DFT results

With HSE06, we obtain for Be4FeRu3Si4 (space group Imm2) a computed band gap of 0.82 eV. Calculations on Si5CGe4(010) surface (space group Cm, no. 8) (film thickness 3.7 Å) with N12-SX yield a computed band gap of 1.28 eV. Calculations on Mg4Sc3Ag(110) surface (space group P4/mmm, no. 123) (film thickness 12.3 Å) with HISS yield a computed band gap of 0.00 eV. With HSE06, we obtain for CaPuO4(11-20) surface (space group R-3m, no. 166) (film thickness 3.8 Å) a computed band gap of 1.86 eV. With MS0, we obtain for L12 PuPd3 (space group Pm-3m, no. 221) a computed band gap of 0.00 eV. In the lab, it shows a band gap of 0 eV (a metal, no gap). With HSE06, we obtain for Ag2ZnSi2 (space group C2/m, no. 12) a computed band gap of 0.00 eV. With SOGGA, we obtain for MgSn4Te5 (space group I4/m, no. 87) a computed band gap of 0.00 eV. Calculations on Zr4CuC2N (space group R-3m, no. 166) with LDA yield a computed band gap of 0.00 eV.